DFT results

Within DFT-PBE, HfTi3O8 (P2/m) is found to have a mean atomic volume of 11.2 Å^3/atom.
Within r2SCAN+rVV10, BaTaO3 (Pm-3m) (+2% biaxial strain in the (111) plane) is found to have a mean atomic volume of 13.9 Å^3/atom.
Co2 Rh1 Ru1 (#123) was studied in PET-OMat-S (machine-learned potential), where its mean atomic volume equals 12.3 Å^3/atom.
Li2AgF3 (C2/m) was studied in BLYP (remark: doubtful: it relaxed to a cell whose proportions differ from the given one's by over 8%), where its mean atomic volume equals 11.9 Å^3/atom.
Within PET-OMat-S (machine-learned potential), As2 Ga2 In1 P1 (#156) is found to have a mean atomic volume of 24.7 Å^3/atom.
ordered Zn<sub>0.5</sub>Cd<sub>0.5</sub>SnO<sub>2</sub> (#38) was studied in DFT-PBE, where its mean atomic volume equals 16.0 Å^3/atom.
Within DFT-PBEsol, ordered Sn<sub>0.25</sub>Si<sub>0.75</sub>O<sub>2</sub> (#12) (+1% (010) biaxial strain) is found to have a mean atomic volume of 9.0 Å^3/atom.
chalcopyrite cadmium silicon arsenide was studied in DFT-PBEsol, where its mean atomic volume equals 23.8 Å^3/atom.
CaZnO2 (R-3m) (R3m order with 50% unlike pairs) was studied in SevenNet-0 (machine-learned potential), where its mean atomic volume equals 12.0 Å^3/atom.
Within MACE-MPA-0 (machine-learned potential), LaB<sub>3</sub>O<sub>6</sub> (lanthanum metaborate) (#5) is found to have a mean atomic volume of 12.3 Å^3/atom. Experimentally, LaB3O6 (C2/c) has a volume of 10.60 Å³/atom (diffraction).
Pb2TiZrO6 (P4/mmm) was studied in SevenNet-l3i5 (machine-learned potential), where its mean atomic volume equals 13.7 Å^3/atom.
Within AM05, NbPbS2 (P63/mmc) is found to have a mean atomic volume of 21.5 Å^3/atom.
PbSi4CGe4 (R3m) was studied in DFT-PBEsol, where its mean atomic volume equals 20.5 Å^3/atom.
Sr2ZrSnS6 (P-3m1) was studied in MACE-MPA-0 (machine-learned potential), where its mean atomic volume equals 26.0 Å^3/atom.
Within DFT-r2SCAN, La1 O1 S1 (#64) is found to have a mean atomic volume of 19.6 Å^3/atom. As measured, it has a volume of 19.43 Å³/atom (diffraction).
B1 cesium fluoride was studied in DFT-PBE, where its mean atomic volume equals 28.6 Å^3/atom. Experimentally, it has a volume of 27.11 Å³/atom (diffraction).
C1 Si6 Sn5 (#8) (ε_[100] = -1.2%, uniaxial) was studied in DFT-PBE, where its mean atomic volume equals 22.2 Å^3/atom.
C2 Nb1 Si1 (#156) was studied in PET-OMat-S (machine-learned potential), where its mean atomic volume equals 12.5 Å^3/atom.
Within DFT-PBE, ordered GaP<sub>0.25</sub>As<sub>0.25</sub>Sb<sub>0.5</sub> (#1) (ε_[100] = +1.5%, uniaxial) is found to have a mean atomic volume of 26.2 Å^3/atom.
Within rigid-ion Morse (force field), ordered Sr<sub>0.5</sub>Ca<sub>0.5</sub>Zr<sub>0.5</sub>Ti<sub>0.5</sub>O<sub>3</sub> (#85) (ε_[110] = +1.2%, uniaxial) is found to have a mean atomic volume of 12.8 Å^3/atom.
Within DFT-r2SCAN, Mg1 Te3 Zn2 (#186) is found to have a mean atomic volume of 30.3 Å^3/atom.
Cd5Hg3Te8 (Pm) (+1.5% biaxial strain in the (010) plane) was studied in PET-OMAD-S (machine-learned potential), where its mean atomic volume equals 34.9 Å^3/atom.
Within DFT-PBEsol, HfZr2TiO8 (P-4m2) (at 4 GPa) is found to have a mean atomic volume of 10.5 Å^3/atom.
Within PET-OMat-S+D3(BJ) (machine-learned potential), ordered In<sub>1.5</sub>Ga<sub>0.5</sub>O<sub>3</sub> (#146) (+3% (0001) biaxial strain) is found to have a mean atomic volume of 12.6 Å^3/atom.
Within DFT-PBE, In1 Na1 O1 (#123) (+2.25% (110) biaxial strain) is found to have a mean atomic volume of 18.0 Å^3/atom.
Within DFT-r2SCAN, K2BaMgP2O8 (P-3m1) (-0.5% biaxial strain in the (0001) plane) is found to have a mean atomic volume of 13.0 Å^3/atom.
Within DFT-PBEsol, Li16TaNbP8O (R3) is found to have a mean atomic volume of 15.7 Å^3/atom.
Al1 As2 Ga2 Sb1 (#156) was studied in MACE-MPA-0 (machine-learned potential), where its mean atomic volume equals 25.4 Å^3/atom.
Within MACE-MPA-0 (machine-learned potential), V8CN (P4/mmm) (at 9 GPa) is found to have a mean atomic volume of 11.9 Å^3/atom.
Within DFT-PBEsol, Zn<sub>3</sub>Sb<sub>2</sub> (trizinc diantimonide) (#224) is found to have a mean atomic volume of 24.4 Å^3/atom.
Within DFT-PBEsol, As1 B4 Sb3 (#38) is found to have a mean atomic volume of 16.7 Å^3/atom.
Co2PtPd2Ni3 (Pmm2) was studied in DFT-PBEsol, where its mean atomic volume equals 12.2 Å^3/atom.